Computed values

Within r²SCAN+DMFT at 600 K with a fixed double counting, paramagnetic, Co20Al3B6 [Fm-3m] is found to have a paramagnetic DMFT band gap of 0.0 eV, a maximum instantaneous local moment along a single axis (DMFT) of 1.47 Bohr magnetons and a maximum persistent local moment μ_loc (one Cartesian component, paramagnetic DMFT) of 0.46 Bohr magnetons.

Within r2SCAN meta-GGA, calcium-ferrite-type CaGa2O4 [Pnma] is found to have a mean atomic volume of 10.3 Å^3/atom. Measurements on CaGa2O4 (P21/c) find a volume of 13.29 Å³/atom (diffraction).

BaPtF6 [R-3] was studied in G0W0@HSE06, where its lowest direct HSE06+G0W0 bandgap equals 7.45 eV and its minimum direct gap minus fundamental gap (G0W0 on HSE06) equals 0.03 eV.

Within r2SCAN meta-GGA, rhombohedral Ti5Hg2C3 [R-3m, no. 166] is found to have a mean atomic volume of 13.8 Å^3/atom.

hexagonal Sr3AsP2 [P-62m, no. 189] was studied in HSE06 hybrid DFT, where its theoretical band gap E_g equals 1.06 eV.

tetragonal Nb3MoRu [I4mm, no. 107] was studied in r²SCAN+rVV10, where its K_0 equals 231 GPa.

AcTaO4 [I41/a] was studied in r2SCAN meta-GGA, where its crystal density equals 8.54 g cm⁻³, its E_compound − E_competing phases equals 25 meV per atom and its E_coh equals 7.31 eV per atom.

Within r²SCAN+rVV10, monoclinic BiInS3 [P21/m, no. 11] is found to have a formation energy per atom of -0.59 eV per atom.

monoclinic MnRuAs4 [P2/m, no. 10] was studied in r2SCAN meta-GGA, where its K_0 equals 99 GPa.

tetragonal K2BaTa2O7 [I4/mmm, no. 139] was studied in r2SCAN meta-GGA, where its net magnetization equals 0.00 μ_B/atom.

trigonal MnTeS [P3m1, no. 156] was studied in r²SCAN+DMFT at 600 K with a fixed double counting, paramagnetic, where its paramagnetic DMFT band gap equals 0.0 eV, its maximum instantaneous local moment along a single axis (DMFT) equals 3.25 Bohr magnetons and its long-time μ_loc (DMFT) equals 2.97 Bohr magnetons.

Within r²SCAN+rVV10, orthorhombic Ho4InSe2(011) surface [Cmcm, no. 63] is found to have a surface energy per unit area of 1.10 J m-2.